How well do first-principles methods describe 2H-TaSe2 (P63/mmc)?

Band gap: calculated: r²SCAN 0.24 eV; MS-PBEl 0.00 eV; N12 0.00 eV; TM 0.00 eV; r²SCAN+rVV10 0.17 eV; rVV10 0.00 eV; HSE 0.47 eV; optB88-vdW 0.00 eV; r²SCAN+D3(BJ) 0.00 eV; HSE06+D3(BJ) 0.00 eV; SCAN 0.00 eV; HISS+SOC 0.00 eV; LDA 0.00 eV; vdW-DF-cx 0.00 eV | experiment: 0 eV (a metal, no gap)